DFT results

1. Ca3PtAl3Sn2 [P-62m], (10-10) surface, 18.8 Å film: HISS+SOC calculated VBM–CBM gap 0.0 eV
2. YLuO3 [R-3], Ti_Y, sublattice concentration 1/6: DD-r2SCANH calculated electronic gap between occupied and empty levels 4.081 eV, total magnetization of the cell 1 μ_B, highest spin magnetic moment among all atomic sites 0.783 μ_B
3. Ir2Si(010) slab [Pnma], t_film = 8.0 Å: PBEsol surface energy per unit area 2.6 J/m²
4. Hf7NbIn4 [Cm]: PBEsol (remark: doubtful: it relaxed to a cell whose proportions differ from the given one's by over 8%) DOS within ~0.4 eV of E_F 0.781 states/eV per atom, Hill-averaged shear modulus G_H 48.63 GPa, Young's modulus (Voigt–Reuss–Hill average) 128.1 GPa, max. Γ phonon freq. (computed cell) 181.5 cm^-1, ΔE_mix vs. Cmcm Nb2In and Cmcm Hf2In 0.389 meV atom⁻¹, isotropic Poisson ratio (VRH) 0.318
5. LaIrPdGa2(100) slab [P4/nmm], t_film = 8.5 Å: PBEsol DOS within ~0.2 eV of E_F 0.662 states/eV per atom
6. delafossite ScCuO2 [R-3m]: PBEsol+SOC calculated largest eigenvalue gap in the neighborhood of the Fermi level 2.190 eV, calculated electronic gap between occupied and empty levels 2.190 eV; vs experiment: optical gap 3.88 eV (3-layer polytype, powder, UV-vis absorption spectra)
7. Ir5RhCo10 [C222]: PET-OMat-S (machine-learned potential) volume per atom 12 Å³/atom
8. V4NiGa [Cmmm], (100) surface, 3.9 Å film: HSE06 calculated VBM–CBM gap 0.0 eV
9. post-titanite CaGe2O5, Bi_Ca, sublattice concentration 1/4: PBEsol substitution energy 6.2 eV
10. HgSb2SeSCl2 [Cm]: r²SCAN hole eff. mass (directional harmonic avg.) 0.459 mₑ, max. Γ phonon freq. (computed cell) 307.2 cm^-1
11. TiNiGeSi(100) slab [Pmn21], t_film = 3.8 Å: PBEsol surface energy per unit area 1.4 J/m²
12. Y5SiSe5 [C2/m]: SevenNet-l3i5 (machine-learned potential) lowest optical-branch frequency at the BZ center (negative for an imaginary mode) 59.79 cm^-1